Calculated properties

According to HSE06 hybrid DFT, Ba2AsCl (R-3m) has a theoretical band gap of 1.73 eV.
At the r²SCAN+U level, BaMnF6 (R-3m) shows a theoretical band gap of 3.68 eV.
According to HSE06 hybrid DFT, NaGeN (P63mc) has a theoretical band gap of 2.67 eV.
Experimentally, Ba2In2O5 (Ima2) has an optical gap of 2.94 eV (at an unstated temperature, by diffuse reflectance spectroscopy, on a polycrystal). According to HSE06 hybrid DFT, brownmillerite barium indium oxide has a theoretical band gap of 2.19 eV.
At the r2SCAN meta-GGA level, Rb2Ca(TeO3)2 (R-3m) shows a theoretical band gap of 4.13 eV.
At the HSE06 hybrid DFT level, Ge2Te3 (P-31m) shows a theoretical band gap of 1.41 eV.
According to G0W0 with spin-orbit coupling, NaYO2 (C2/c) has a theoretical band gap of 6.82 eV.
According to r²SCAN+U, KGe2V3O9 (P63/mmc) has a theoretical band gap of 1.43 eV.
According to r2SCAN meta-GGA, Li2SnSe3 (Cc) has a theoretical band gap of 1.67 eV.
According to r2SCAN meta-GGA, LaAg2Si2 (I4/mmm) has a theoretical band gap of 0.00 eV.
According to HSE06 hybrid DFT, Ag2S3 (Fdd2) has a theoretical band gap of 2.23 eV.
In experiments on GeSe (orthorhombic), the band gap is 1.2 eV (approximate value). At the HSE06 hybrid DFT level, rock salt germanium(II) selenide (Fm-3m) shows a theoretical band gap of 0.15 eV.